Computed values

Q: What does RPBE give for the (1 1 1) surface of Ru2LaC2 (Fddd)?
A: The adsorption energy of H by RPBE is -0.45 eV, the adsorption energy of OH by RPBE is -1.32 eV and the adsorption energy of H less that of OH by RPBE is 0.88 eV.

Q: What does r2SCAN+rVV10 give for La3PbC (Pm-3m)?
A: The volume is 28.4 Å³/atom.

Task: estimate the r2SCAN+rVV10 result for CdBrCl (P2/m).
Answer: density 4.70 g/cm³, energy above competing phases 3 meV/atom and cohesive energy 2.61 eV/atom

Q: What does our DFT code (r2SCAN) give for GaSb, doped with 10^20.12 cm⁻³ Zn, grown at 695 °C with anion share 0.9?
A: The log10 of the holes per cm³ is 20.12, the acceptor level is 0.0106 eV and the supersaturation is -0.524 eV.

Task: estimate the PBE result for Cs7Li2Si2O8 (P-1).
Answer: density 2.68 g/cm³, energy above competing phases -6 meV/atom, cohesive energy 4.17 eV/atom and states at Fermi level 0.14 per eV per atom

Task: estimate the an estimate of Eu²⁺'s light (r2SCAN+U ΔSCF and a learned potential's force constants) result for LiKSiF6 (F-43m).
Answer: estimated Stokes shift of Eu²⁺ 0.16 eV and estimated width of Eu²⁺'s emission band at 300 K 156 meV

Task: estimate the r2SCAN+rVV10 result for Na7Dy3Cl16 (P-1).
Answer: density 3.00 g/cm³ and energy above competing phases 24 meV/atom

Task: estimate the r2SCAN+D4 result for TiOF (P2_1/c) (no spin).
Answer: calculated band gap 0.28 eV

Task: estimate the r2SCAN result for Al3IrO6 (R3).
Answer: bulk modulus 253 GPa

Task: estimate the r2SCAN result for NaIrS2 (R-3m).
Answer: volume 17.8 Å³/atom

Q: What does r2SCAN+rVV10 give for CdBiO2Cl (Cmcm) (remark: or more)?
A: The hole mass in the heaviest direction is 50 mₑ.

Task: estimate the PBEsol rigid separation result for the WC electrode on the HfO2/SiO2 bilayer (1.8 nm/0.7 nm) with 3 N at the O plane and 1 Sc at the cap plane.
Answer: work of separation 7.66 J/m²

Q: What does r2SCAN+rVV10 give for PdSb2F14 (P-1)?
A: The formation energy is -2.07 eV/atom.

Q: What does HSE06 give for HfLu2O4I2 (I4/mmm)?
A: The calculated band gap is 3.98 eV.

Q: What does r2SCAN+rVV10 give for Ta2SbSe2 (R3m)?
A: The volume is 21.5 Å³/atom.

Task: estimate the DD-r2SCANH with spin-orbit coupling result for TiAcRbO4 (P2_12_12_1).
Answer: excess of the least direct gap over the band gap by DD-r2SCANH 0.00 eV

Q: What does PBE barriers and bonds in kinetic Monte Carlo give for Pd grown at 430 K and 0.3 ML/s on Pd(100) under a strain of +2%?
A: The log10 of the islands per cm² is 12.78 and the seed left bare at 1 ML is 10.1 %.

Q: What does PBE give for the (001) surface of CaScGa2 (Pmmn)?
A: The surface energy is 0.45 J/m2.

Q: What does r2SCAN+rVV10 give for GaRh3La2 (R-3m)?
A: The formation energy is -0.87 eV/atom.

Task: estimate the PBE result for the (10-10) surface of NiAs-type PtSn (P63/mmc).
Answer: work function 4.31 eV

Q: What does PET-MAD corrected by r2SCAN, by classical dynamics give for ZrHfBa2O6 (Fm-3m) (element: O, temperature: 1200, vacancies: 2) (remark: an upper limit)?
A: The log10 of O's tracer diffusion coefficient (or its upper limit) at 1200 K with 2% of its sites empty, in dynamics under a potential corrected by DFT is -7.62 cm²/s and the log ionic conductivity of O (or its upper limit) at 1200 K with 2% of its sites empty is -2.31 log₁₀ of S/cm.

Q: What does r2SCAN+D4 give for CuNF (P-3m1)?
A: The density is 4.25 g/cm³.

Task: estimate the r2SCAN+rVV10 result for ZrScLiTe4 (P3m1).
Answer: magnetic moment 0.00 μB/atom

Q: What does HSE06 defect and phase energies in mass-action equilibrium give for GaSe:Cd,Te ([Cd] = 10^17.3 cm⁻³, [Te] = 10^19.5 cm⁻³) grown at 750 °C with anion share 1 (remark: in holes, at the solubility limit)?
A: The log10 of the doping limit per cm³ is 15.64.

Task: estimate the r2SCAN result for Cu2ThGeSi (I4mm).
Answer: volume 17.0 Å³/atom

Q: What does VASP (PBEsol) give for SnSe, doped with 10^19.6 cm⁻³ Na and 10^20 cm⁻³ Pb, grown at 550 °C with anion share 1?
A: The log10 of the holes per cm³ is 20.25, the log10 of the compensating charge per cm³ is 14.2, the log10 of the solubility per cm³ is 20.70 and the supersaturation is -0.252 eV.

Q: What does r2SCAN give for the (0 1 0) surface of CuPt2Ba2 (Cmce)?
A: The work function is 2.29 eV.

Q: What does r2SCAN give for InNaSe2 (R-3m)?
A: The volume is 24.1 Å³/atom.
In the lab, InNaSe2 (R-3m) shows a volume of 23.79 Å³/atom (diffraction).

Q: What does VASP (PBEsol, Makov-Payne) give for a fourfold-coordinated vacancy adjacent to two Sc dopants in HfO2 at Δμ(O) = −2 eV?
A: The relaxation energy of the first electron is 1.02 eV and the optical depth of the first electron is 2.10 eV.

Q: What does PET-MAD give for the (1 0 0) surface of WTi3C4 (Pm-3m)?
A: The transition-state energy for splitting H2 by a learned potential, which relaxed the structures is 0.67 eV and the energy of H2's fragments side by side by a learned potential, which relaxed the structures is 0.51 eV.

Task: estimate the DFT code (PBEsol) result for SiO2: α-quartz with 1 C, 2 O and 1 H added, and 1 Si removed, in charge state +1, structure 486a76.
Answer: energy from the start -0.32 eV

Q: What does r2SCAN give for GaPdBa (P2_13)?
A: The surface energy of the lowest termination of the easiest face is 0.42 J/m².